Computed values

According to rigid-ion Morse (force field), cubic CaTiO3 (space group Pm-3m) has a V/N of 11 Å3/atom. Measurements on CaTiO3 (Pnma) find a volume of 11.18 Å³/atom (diffraction). According to PBE, Rb2NiTe2 (space group Immm) (-1% uniaxial strain along [010]) has a theoretical band gap of 0.4 eV. According to PBE, wurtzite InP (space group P63mc) (at 0.5 GPa) has a theoretical band gap of 0.5 eV. In the lab, InP (P63mc) shows a band gap of 1.42 eV (nanostructure, 300 K, photoluminescence). According to PBEsol, a sheet of WMoO4 has an average nearest-neighbor distance of 2.025 Å, a thickness between the outermost atoms of 2.451 Å, an a of 2.808 Å, a unit-cell parameter b of 4.864 Å and a mean bond length between the O site and its 3 nearest neighbours of 2.032 Å.